Crystal  Space group  System  Theory  Remark  Result  observed
Zr₂TiNi  P4/mmm, No. 123  -  DFT (PBEsol)  -  bulk modulus B0 125 GPa  -
Hf4Ga3Si5  Cm  -  r2SCAN meta-GGA  -  formation energy per atom -0.5 eV/atom  -
Ga2Si2O7  C2/m  -  mBJ  -  electron band mass 0.46 mₑ  -
CdZn₄STe₄  I4̄, No. 82  -  PBE0-1/3  -  volume per atom 28 Å³ per atom  -
zinc-blende cadmium telluride  F4̄3m, No. 216  shear strain of +1.5% between the [001] and [110] directions  PET-OMat-S (machine-learned potential)  -  elastic strain energy 0.439 meV/atom; shear component of the stress tensor 0.268 GPa  -
barium aluminosilicate  P3̄, No. 147  -  MS0  -  formation energy per atom -3.2 eV/atom  BaAl2Si2O8 (phase not stated): formation enthalpy -4222.1 kJ/mol (298 K)
CdZnSeTe  Pmm2, No. 25  -  HSE06 hybrid DFT  -  calculated smallest direct gap 1.450 eV  -
Hf₂ZrTiS₈  Pm, No. 6  -  vdW-DF3-opt2  doubtful: it includes the strain energy of another functional's geometry  formation energy per atom -1.7 eV/atom  -
Cr2Co  Fd-3m  -0.5% biaxial strain in the (111) plane  PET-MAD-S 1.6 (machine-learned potential)  -  volume per atom 11 Å³ per atom  -
CuHf₃N₄  Pm3̄m, No. 221  -  r2SCAN meta-GGA  -  λ 0.420; electronic mean free path at T = 300 K 6.670 nm  -
chalcopyrite CuAlSe2  I-42d  +1.5% uniaxial strain along [110]  LC-ωPBE  without LO-TO splitting  highest-frequency Γ mode without LO–TO splitting 389 cm-1  -
Ti₂Cd  I4/mmm, No. 139  -  HSE06 hybrid DFT  -  volume per atom 18 Å³ per atom  volume 18.36 Å³/atom (diffraction)